Calculated properties

compound  space group  measured  functional  formation energy per atom [eV atom⁻¹]
orthorhombic Ni3B (trinickel boride)  Pnma, orthorhombic  formation enthalpy -88.9 kJ/mol (orthorhombic, 298 K)  AM05  -0.3
Ru2VGe  Fm-3m  -  r²SCAN  -0.4
baghdadite (Ca3ZrSi2O9)  -  -  r2SCAN0  -3.5
Cd2SiO4  Fddd  -  PBE  -1.8
K2Si2O5  Cc  formation enthalpy -2508.7 kJ/mol (monoclinic, 298 K)  PBEsol  -2.6
orthorhombic Mn3B4  Immm, orthorhombic  formation enthalpy -236.4 kJ/mol (orthorhombic, 298 K)  MS2  -0.4
orthorhombic MoI2 (molybdenum diiodide)  Cmce, orthorhombic  formation enthalpy -105 kJ/mol  BEEF-vdW, with its ensemble's spread  -0.4
β-dimolybdenum nitride  -  formation enthalpy -69.61 kJ/mol (powder, 298 K, combustion calorimetry)  RPBE  -0.1
L10 PtHg  -  -  OFR2  0.0
rock-salt strontium selenide  -  formation enthalpy -385.8 kJ/mol (298 K)  SCAN  -2.3
cryolite (trisodium hexafluoroaluminate)  -  formation enthalpy -3317 kJ/mol (monoclinic, 298.15 K)  rVV10  -3.3
monoclinic Ca3WO6 (tricalcium tungstate)  P2_1/c, monoclinic  formation enthalpy -2930 kJ/mol (298 K, thermochemical tables)  r2SCAN0  -3.0
NaB15  Imma  -  r²SCAN  -0.1
ilmenite magnesium metatitanate  -  formation enthalpy -1571.1 kJ/mol (298 K)  vdW-DF3-opt2  -3.2
fluorite-type lutetium dihydride  Fm-3m, cubic  formation enthalpy -49.5 kcal/mol (from dissociation pressures)  HSE06+D3  -0.8
tetragonal YCrO4 (yttrium chromate(V))  I4_1/amd, tetragonal  -  LDA  -2.9
CsCl-type thallous iodide  -  TlI (Cmcm): formation enthalpy -29.6 kcal/mol (single crystal, 298 K)  revPBE  -0.6
orthorhombic barium hydride  -  formation enthalpy -40.8 kcal/mol (298 K)  BEEF-vdW, with its ensemble's spread  -0.5
pyrochlore neodymium zirconate  -  formation enthalpy -4122 kJ/mol, or -3.8835 eV/atom (298 K)  PBE  -3.4
A-type praseodymium sesquioxide  -  formation enthalpy -1833 kJ/mol (trigonal)  r2SCAN+D4  -3.6
CsCl-type LaMg  -  formation enthalpy -5.7 kcal/mol (298 K)  revPBE  -0.1
hexagonal vanadium diboride  -  formation enthalpy -0.733 eV per atom (at 298 K, by solute-solvent drop calorimetry)  r²SCAN  -0.8
fluorite cadmium(II) fluoride  -  formation enthalpy -690 kJ/mol (298 K)  PET-OMATPES (a learned potential that was trained on r2SCAN), at its own relaxed structure and not DFT's  -2.5
C14 NbFe2  -  formation enthalpy -61.4 kJ/mol (C14)  RPBE  -0.1